Calculated properties

Task: estimate the PBEsol result for the (010) surface of Ta2O5 (Pmmn) (6.5 Å film).
Answer: electron affinity 3.78 eV
Experimentally, Ta2O5 (phase not stated) has an electron affinity of 3.2 eV.

Q: What does PBEsol give for a neutral S monovacancy (next to 1 Hf and 2 Ti) in TiHf2S6 (C2/m) (27-atom cell)?
A: The net spin moment of the cell is 0.000 μB and the largest spin moment on one atom is 0.000 μB.

Q: What does PBE+D3(BJ) give for ordered Sn0.25Ge0.25Si0.5O2 (P1) (remark: doubtful)?
A: The hole mass (harmonic mean over directions) is 3.514 m_e.

Task: estimate the rev-vdW-DF2 result for a neutral Te vacancy (next to 3 W) in TaWTe4 (P-6m2) (24-atom cell, from the pure elements).
Answer: formation energy 3.19 eV

Q: What does SevenNet-l3i5+D3(BJ) (machine-learned potential) give for a sheet of β-MgCl2 (P-3m1) (2 layers)?
A: The cleavage energy is 0.20 J/m2.

Q: What does PET-OMat-S (machine-learned potential) give for the (001) surface of scheelite-type CaMoO4 (I41/a) (8.7 Å film)?
A: The surface energy is 0.38 J/m2.

Q: What does r2SCAN give for Mo?
A: The density of states within about 0.4 eV of the Fermi level is 0.587 states/eV per atom, the Drude plasma energy (mean over directions) is 8.586 eV and the resistivity times mean free path, ρλ (mean over directions) is 6.300 10⁻¹⁶ Ω m².
In the lab, it shows a plasma energy of 5.78 eV (from infrared Drude fit, optical). In the lab, Mo (Im-3m) shows a product of resistivity and mean free path of 6.2 10⁻¹⁶ Ω m² (film, 295 K, by Fuchs' model, Fuchs-Sondheimer fit of resistivity against thickness).

Q: What does PBEsol give for InKS2 (R-3m)?
A: The formation energy is -0.94 eV/atom.

Q: What does GLLB-SC give for a (010)-oriented surface of TiGeO4 (Cmmm) (9.8 Å film)?
A: The theoretical smallest direct gap is 2.517 eV.

Task: estimate the PET-OMat-S (machine-learned potential) result for ScHfCu2 (P4/mmm).
Answer: volume 17.1 Å³/atom

Q: What does MEAM (force field) give for a (110)-oriented surface of fcc Ti (10.0 Å film)?
A: The surface energy is 2.27 J/m2.
When Ti (P63/mmc) is measured, the mean surface energy is 1.7 J/m².

Task: estimate the r2SCAN result for CuAl2-type RhZr2.
Answer: density of states within about 0.4 eV of the Fermi level 1.180 states/eV per atom

Q: What does PBEsol give for a neutral Sn monovacancy in SnHfO4 (Cmmm) (24-atom cell)?
A: The net spin moment of the cell is 3.986 μB and the largest spin moment on one atom is 0.611 μB.

Task: estimate the PBE+D3 result for a neutral Ga monovacancy in ordered Ga0.5Al0.5P (P-4m2) (32-atom cell) (remark: doubtful: the moment doesn't fit the electron count, so bands are partly filled on this k-mesh).
Answer: net spin moment of the cell 1.889 μB and largest spin moment on one atom 0.142 μB

Task: estimate the rev-vdW-DF2 result for a sheet of AlFeO2Cl2 (Pmm2) (2 layers) (remark: not the ground state).
Answer: spin polarisation near the Fermi level -35.21 % and largest spin moment on one atom 3.427 μB

Task: estimate the PBEsol+D3 result for a sheet of 6H-CdI2 (P3m1) (2 layers).
Answer: ionization energy 6.25 eV

Q: What does PBE+D4 give for a Cs dopant on a K site in ordered K0.5Na0.5MgF3 (P4/mmm) (1 in 4)?
A: The substitution energy is 0.59 eV.

Q: What does non-SCC DFTB+LJ (tight binding) give for a sheet of BN (P-6m2) (3 layers)?
A: The mean electron effective mass is 0.53 m_e.

Task: estimate the PBE+D3(BJ) result for a (0001) film of Si3N4 (about 7 Å thick).
Answer: electron affinity 3.85 eV

Q: What does PBE give for an O dopant on a N site (site 1 of 4) in HfSi2N4 (Cc) (1 in 16)?
A: The theoretical widest gap near the Fermi level is 1.659 eV and the theoretical gap between filled and empty levels is 0.000 eV.

Task: estimate the PBE result for a (11-20)-oriented surface of GaLiTe2 (R3m) (6.6 Å film).
Answer: surface energy 0.19 J/m2

Task: estimate the PBE result for neutral Nb on the Ti site in Al6NbTi (Cmmm) (48-atom cell).
Answer: mean outward shift of the defect site's first shell of neighbours 0.011 Å and largest shift of a host atom 0.015 Å

Task: estimate the PBEsol result for a neutral C monovacancy in hexagonal WC (36-atom cell) (remark: doubtful).
Answer: density of states within about 0.4 eV of the Fermi level 0.209 states/eV per atom

Task: estimate the r2SCAN result for Co3Rh2Pt (P1).
Answer: volume 12.8 Å³/atom

Q: What does WC give for a (100)-oriented surface of Pb3S2Se (Imm2) (4.3 Å film) (remark: doubtful: it includes the strain energy of another functional's geometry)?
A: The surface energy is 0.32 J/m2.

Q: What does PBEsol give for a neutral Al monovacancy (site 2 of 5) in Al5Cu (P-3m1) (48-atom cell)?
A: The density of states within about 0.4 eV of the Fermi level is 0.377 states/eV per atom.

Q: What does PBEsol give for CuTa2S4 (P3m1) (remark: doubtful)?
A: The density of states within about 0.4 eV of the Fermi level is 0.337 states/eV per atom.

Q: What does optB88-vdW give for a sheet of α-SnSe (Pnma) (2 layers)?
A: The ionization energy is 4.74 eV.
In experiments on SnSe (orthorhombic (GeS-type, Pnma)), the ionisation energy is 4.92 eV ((100) face, XPS secondary cut-off).

Q: What does PET-OMat-S (machine-learned potential) give for Ni2Pt2Co (Imm2)?
A: The bulk modulus is 203 GPa.

Task: estimate the PBE result for a (001)-oriented surface of niningerite (MgS) (13.1 Å film).
Answer: ionization energy 5.52 eV

Task: estimate the HSE06@PBE result for a (0001)-oriented surface of SnO2 (P3121) (10.4 Å film).
Answer: theoretical band gap 3.33 eV
In the lab, bulk SnO2 (P42/mnm) shows a band gap of 3.6 eV (300 K, optical).

Task: estimate the MACE-MPA-0 (machine-learned potential) result for a (100)-oriented surface of GaIn2PAs2 (Imm2) (4.2 Å film).
Answer: surface energy 0.43 J/m2